When Zr2CoNi (P2_1/m, No. 11) (at 8 GPa) is calculated with HISS, the computed band gap is 0.00 eV. We ran SCAN+rVV10 on gamma-TaNO (-3% uniaxial strain along [001]) and found that its computed band gap is 2.59 eV. Measurements on unstrained TaNO (C2/m) find an optical gap of 2.15 eV (roughly, at an unstated temperature). When ZnCdAl2I8 (P1, No. 1) is calculated with LDA, the computed band gap is 2.47 eV. When Cs2SCl4IBr (I4mm) is calculated with HSE06, the computed band gap is 2.38 eV. We ran HSE06 on Ba2CoAgC (P4/mmm, No. 123) (at 3 GPa) and found that its computed band gap is 0.00 eV. We ran r2SCAN on half-Heusler LiMgAs and found that its computed band gap is 1.75 eV. We ran HSE06 on Y3PdGa2 (P4/mmm) and found that its computed band gap is 0.00 eV. When wurtzite BP (+1.6% uniaxial strain along [11-20]) is calculated with WC, the computed band gap is 0.79 eV. Experiment gives unstrained BP (F-43m) a band gap of 2.0 eV (298 K). We ran DD-r2SCANH+SOC on K2TaNbO6 (Imm2) (+2% biaxial strain in the (010) plane) and found that its computed band gap is 4.55 eV. Experiment gives unstrained KTa0.5Nb0.5O3 (alloy) a band gap of 3.6 eV. When HfTiZn2 (P4mm) (on the lattice of HfTiAg2) is calculated with HSE06, the computed band gap is 0.00 eV. We ran r2SCAN+D3(BJ) on Sb2S2Se (R-3m) (-2.25% biaxial strain in the (0001) plane) and found that its computed band gap is 0.71 eV. When Sb2S2Se (alloy, Pnma) is measured, the band gap is 1.42 eV (film, optical transmission). When Ni2GeO6 (C2/m, No. 12) (on the lattice of Pd2GeO6) is calculated with rVV10, the computed band gap is 0.65 eV. When ZnTe (P6_422, No. 181) (-1.6% uniaxial strain along [1-100]) is calculated with PBEsol, the computed band gap is 0.58 eV. Measurements on unstrained ZnTe (F-43m) find a band gap of 2.26 eV. When Sr2CdO3 (Immm, No. 71) is calculated with MN12-SX, the computed band gap is 3.25 eV. We ran ωB97X on BN (F-43m, No. 216) (+2% uniaxial strain along [001]) and found that its computed band gap is 10.96 eV. As measured, unstrained BN (cubic (zincblende), F-43m) has a band gap of 6.0 eV (indirect). When LuCoIrGe2 (I-4m2) (-0.75% biaxial strain in the (001) plane) is calculated with HSE06, the computed band gap is 0.00 eV.